DFT results

DFT (r2SCAN) gives hexagonal Mg2O3Zn in P63mc, no. 186 a computed band gap of 2.63 eV. DFT (PBEsol) gives trigonal GeSi2Sn in P3m1, no. 156 (biaxial ε_∥ = -1.2%, (10-10) plane) a computed band gap of 0.00 eV. DFT (LDA) gives orthorhombic AgCo in Amm2, no. 38 a computed band gap of 0.00 eV. DFT (r2SCAN) predicts that cubic O3SrV in Pm-3m, no. 221 (at the lattice parameters of SrMoO3) has a computed band gap of 0.00 eV. DFT (LDA) gives monoclinic HfS2Se2Sn in Pm, no. 6 (uniaxially strained by -1% along [001]) a computed band gap of 0.00 eV. GW (G0W0@PBE) predicts that trigonal Te in P3121 (+2% biaxial strain in the (0001) plane) has a computed band gap of 0.66 eV. Experimentally, unstrained Te (P3221) has a band gap of 0.33 eV. r2SCAN+D3(BJ) gives hexagonal GaInSe2 in P-6m2, no. 187 a computed band gap of 0.85 eV. HSE06@PBE gives monoclinic CdLi2O4Si in C2/m, no. 12 (biaxial ε_∥ = -1.2%, (001) plane) a computed band gap of 3.90 eV.